2H-GaAs / SCAN / computed direct gap E_g,dir: 0.742 eV; vs expt.: GaAs (F-43m): band gap 1.43 eV (bulk)
InGa2AlO6 in No. 8 / r²SCAN (remark: doubtful: it includes the strain energy of another functional's geometry) / E_f: -2.3 eV per atom
La2GaAlS6 in No. 123 / GGA-PBEsol / density ρ: 4.677 g/cm^3 / mean distance to the closest neighbouring atom: 2.508 Å / a: 4.646 Å / unit cell dimension c: 9.322 Å / S-site bond length averaged over the 2 nearest neighbours: 2.326 Å
GeHf2O6 in C222 / r²SCAN (remark: doubtful) / directionally averaged hole effective mass (harmonic mean): 2.763 m0
TiSi in No. 65, (001) biaxial strain, ε = +3% / PET-OMAD-S (machine-learned potential) (remark: without LO-TO splitting) / highest optical phonon frequency at Γ: 359 cm^-1
SnHfO4 in No. 88, constrained to the SnGeO4 lattice / GGA-PBEsol / effective mass of electrons: 0.41 m0
YAgOTe in No. 156 / MACE-MPA-0 (machine-learned potential) (remark: doubtful: it relaxed to a cell whose proportions differ from the given one's by over 8%) / bulk elastic modulus: 56 GPa
Tl2As2SnS6 in P-3 / PET-OMAD-S (machine-learned potential) / volume per atom: 25 Å³/atom; vs expt.: volume 25.17 Å³/atom (diffraction)
half-Heusler TiNiSi / LAK / effective mass of electrons: 1.00 m0
cubic SrTiO3 in No. 221, [111] axis strained by +1.5%, remaining dimensions unchanged / GGA-PBEsol (remark: doubtful) / frequency of the lowest Γ-point optical mode (negative values denote imaginary frequencies): -126.2 cm^-1
Ga2TeS in Ima2 / GGA-PBEsol / E_f: -0.3 eV per atom
HfZr2TiS8 in P3m1 / rev-vdW-DF2 / computed band gap: 0.4 eV
Sc3Ta3Al2N2 in No. 38 / MACE-MPA-0 (machine-learned potential) / frequency of the lowest Γ-point optical mode (negative values denote imaginary frequencies): 65.12 cm^-1
L12 TiAl3 / GGA-PBEsol / density ρ: 3.471 g/cm^3 / mean distance to the closest neighbouring atom: 2.793 Å / a: 3.950 Å / Al-site bond length averaged over the 12 nearest neighbours: 2.793 Å; vs expt.: a = 3.967 Å (metastable L1_2, AuCu3 type, made by mechanical alloying); TiAl3 (I4/mmm): density 3.4 g/cm³
CoBrI in No. 160 / rev-vdW-DF2 / maximum site-projected spin moment: 2.044 μB
ordered RuGe0.5Si0.5 in No. 31 / GGA-PBE / density ρ: 8.770 g/cm^3 / mean distance to the closest neighbouring atom: 2.476 Å / a: 3.018 Å / b-axis lattice constant: 5.905 Å / unit cell dimension c: 6.435 Å / Ru-site bond length averaged over the 10 nearest neighbours: 2.687 Å
InAlPAs in No. 160, (10-10) biaxial strain, ε = -2% / PET-MAD-S 1.6 (machine-learned potential) / volume per atom: 24 Å³/atom
InGaSSe, nanosheet, +2% uniaxial strain along the shortest lattice vector / HSE03 (remark: doubtful) / electron affinity χ: 4.5 eV
Hf4ZrC2N3 in No. 44, ε_biax = +3% in the (001) plane, all other strains zero / RPBE / computed band gap: 0.0 eV
ZnIn2S4, nanosheet, in-plane ε_xx = ε_yy = -1.2% / GGA-PBE / computed band gap: 0.0 eV
SiSn in F-43m / GGA-PBEsol / bulk elastic modulus: 62 GPa
Sr2TiRuO6 in No. 124 / MACE-MPA-0 (machine-learned potential) / highest Gamma-point phonon wavenumber of the calculated cell: 741.8 cm^-1 / total-energy difference E − E(ordered I4/m): 9.981 meV per atom
TeSe11 in C2, +2.4% biaxial strain in the (001) plane, other dimensions held / PBE+D3(BJ) / mean distance to the closest neighbouring atom: 2.455 Å / minimum distance from Se to its nearest neighbors: 2.429 Å / maximum first-shell Se–neighbour separation r_max: 2.623 Å
Cr6InP4 in P-6m2 / GGA-PBE / E_f: -0.3 eV per atom
tetragonal GeO2, ε_[001] = -1.2%, uniaxial / PET-OMAD-S (machine-learned potential) / frequency of the lowest Γ-point optical mode (negative values denote imaginary frequencies): 125.9 cm^-1
rock-salt InN in Fm-3m, +1.5% uniaxial strain along [001] / r²SCAN / energy relative to the unstrained structure: 1.657 meV per atom / uniaxial stress (+ tensile, − compressive): 2.916 GPa
LiAu2 in P-3m1 / GGA-PBEsol / single-crystal elastic constant C13: 55.18 GPa / single-crystal elastic constant C33: 151.2 GPa / single-crystal elastic constant C44: 20.20 GPa / ν_VRH: 0.379 / speed of sound (longitudinal, polycrystalline): 3.232 km/s / polycrystalline transverse sound velocity: 1.425 km/s
ordered W0.75Mo0.25O3 in No. 25, ε_[010] = -1.5%, uniaxial / SevenNet-0 (machine-learned potential) / volume per atom: 14 Å³/atom
ordered Mg0.5Zn0.5O in No. 99, ε_[001] = +1.5%, uniaxial / GGA-PBEsol / static dielectric constant ε_0: 17
AuScZn2 in No. 225 / revTPSS / volume per atom: 15 Å³/atom
W2MoVS8 in No. 25, ε_[001] = +1%, uniaxial / PBE+D3(BJ) / volume per atom: 17 Å³/atom
Sc2BiAlO6 in No. 146 / GGA-PBE / effective mass of electrons: 0.91 m0